Computed values

Compound, Space group, Case, Method, Remark, Highest zone-center phonon [cm⁻¹], measured
CuInO2, I-42d, -, PBEsol, without LO-TO splitting, 512, "CuInO2 (3-layer polytype, R-3m): highest zone-centre phonon = 678 cm⁻¹ (powder, Raman)"
MoSiC₂, R3m, -, PET-OMAD-S (machine-learned potential), without LO-TO splitting, 779, -
Al₂AsSb, P4̄m2, "(001) biaxial strain, ε = -2%", rSCAN, without LO-TO splitting, 377, -
MgZnO₂, P6̄m2, "(0001) biaxial strain, ε = -1%", PBEsol, without LO-TO splitting, 535, -